Simulation summary

Ir3 Mn1 O8 [#166], +2% strain applied along the [11-20] axis; rev-vdW-DF2; lattice constant a: 6.175 Å; lattice constant c: 12.65 Å; density: 8.949 g/cm³; mean distance to the nearest neighbour: 1.982 Å; shortest distance from Ir to its first shell of neighbours: 2.003 Å; longest distance from Ir to its first shell of neighbours: 2.036 Å
Mo2 Nb3 Ru2 [#166]; HISS; calculated band gap: 0.00 eV
Co1 In2 Sc3 [#123]; TASK; net moment: 0.06 μB/atom
C8H7Cl4N2O2 [#11]; r²SCAN+D3(BJ) (remark: without LO-TO splitting); top optical phonon: 3522 cm-1
ScLuAl2O6 [P-3m1]; GGA-PBEsol; hole mass (harmonic mean over directions): 1.125 m_e; shear modulus (Hill average): 98.83 GPa; Young's modulus (Hill average): 254.5 GPa; elastic constant C11: 304.1 GPa; elastic constant C12: 136.8 GPa
Ag2 Se1 Te2 [#12], biaxially strained by -4.5% in the (001) plane; GGA-PBEsol; calculated band gap: 0.00 eV
Au3 Cu1 Ni2 Sn6 [#163], at a pressure of 12 GPa; GGA-PBEsol; volume: 17.8 Å³/atom
Pb4 S1 Te3 [#123], -1% strain applied along the [001] axis; optPBE-vdW; energy relative to the unstrained cell: 1.222 meV/atom; uniaxial stress, positive in tension: -1.150 GPa
La2 Mg1 O5 Pb1 [#71], using the BaMgLa2O5 cell parameters; r²SCAN; hole mass (harmonic mean over directions): 0.969 m_e
Cd2 Hg2 Se1 Te3 [#156]; Stillinger-Weber (force field); shear modulus (Hill average): 18.23 GPa; Young's modulus (Hill average): 48.11 GPa; elastic constant C11: 70.55 GPa; elastic constant C12: 33.73 GPa; elastic constant C13: 29.76 GPa; elastic constant C33: 73.20 GPa
Ge2HCl5 [P21/c]; DFT-LDA (remark: doubtful: it includes the strain energy of another functional's geometry); energy of formation: -0.82 eV/atom
Mo3 Nb1 Ta2 [#139], I4/mmm configuration, 67% heteroatomic pairs; vdW-DF3-opt2 (remark: doubtful: it includes the strain energy of another functional's geometry); energy of formation: -0.17 eV/atom
Ag4 In1 Sb1 Sn2 [#139]; GAM; density of states within about 0.2 eV of the Fermi level: 0.578 states/eV per atom
Mo1 Se6 Te2 W3 [#25]; DFT-LDA (remark: doubtful: it includes the strain energy of another functional's geometry); energy of formation: -0.49 eV/atom
Au3 Ca4 Ni1 [#25]; PET-OMat-S (machine-learned potential); volume: 24.9 Å³/atom
Al3 Co1 Ni2 Ru2 [#160], +3% strain applied along the [1-100] axis; HSEsol (remark: doubtful: the cells may be in different spin or electronic states, so their differences needn't come from the stated change); density of states within about 0.2 eV of the Fermi level: 0.266 states/eV per atom; spin polarisation near the Fermi level: -4.47 %; largest spin moment on one atom: 2.346 μB
C2H6Hg [P21/c]; HSE06+D3 (remark: doubtful); hole mass (harmonic mean over directions): 2.301 m_e
beta-Zn2V2O7; HSE; calculated smallest direct gap: 3.687 eV
Ag1 C2 N2 Rb1 [#166]; GGA-PBEsol; energy of formation: 0.05 eV/atom
Ru1 Zn7 [#225]; HSE; density of states within about 0.2 eV of the Fermi level: 0.333 states/eV per atom
Ni1 P1 V6 [#147]; PET-OMat-S (machine-learned potential); energy of formation: -0.39 eV/atom
Au4 Bi3 Ga3 [#156]; r²SCAN; energy of formation: -0.07 eV/atom
Hg1 Pb2 Te4 Zn1 [#65]; PET-MAD-S 1.6 (machine-learned potential); lowest optical phonon at the zone centre (negative if imaginary): -86.33 cm⁻¹
BaZnCd6 [P4/mmm]; DFT-LDA; volume: 23.6 Å³/atom
Pd2 Si2 Ti1 Zr1 [#115]; N12 (remark: without LO-TO splitting); top optical phonon: 335 cm-1
BiSb3S2Se2Te2 [Pm], -3.6% uniaxial strain along [100], other dimensions held; HSE06+D3; mean distance to the nearest neighbour: 2.760 Å; shortest distance from Se to its first shell of neighbours: 2.934 Å; longest distance from Se to its first shell of neighbours: 3.030 Å
CuPt-ordered InGaP2, R3m configuration, 50% heteroatomic pairs; HSE (remark: doubtful: it includes the strain energy of another functional's geometry); energy relative to the R3m order with 25% unlike pairs: 0.930 meV/atom
Se5 Sn5 Te1 Zn1 [#25]; MGGAC; density of states within about 0.4 eV of the Fermi level: 0.072 states/eV per atom
La4 O7 Pd1 [#12], -1.5% strain applied along the [100] axis; GGA-PBEsol; volume: 15.0 Å³/atom; vs experiment: unstrained La4 O7 Pd1 (C2/m): volume = 15.51 Å³/atom (diffraction)
Mg1 O1 [#221]; GGA-PBEsol; hole mass (harmonic mean over directions): 1.144 m_e
In2 Pu1 [#65], biaxially strained by +2.25% in the (100) plane; optB86b-vdW (remark: not the ground state); density of states within about 0.4 eV of the Fermi level: 2.509 states/eV per atom; largest spin moment on one atom: 5.242 μB
Pt3 Rh1 [#221], biaxially strained by -1.2% in the (001) plane; vdW-DF-cx; density of states within about 0.2 eV of the Fermi level: 1.765 states/eV per atom; mean Fermi velocity: 3.518 10⁵ m/s; energy relative to the unstrained cell: 4.516 meV/atom; mean in-plane stress, positive in tension: -4.234 GPa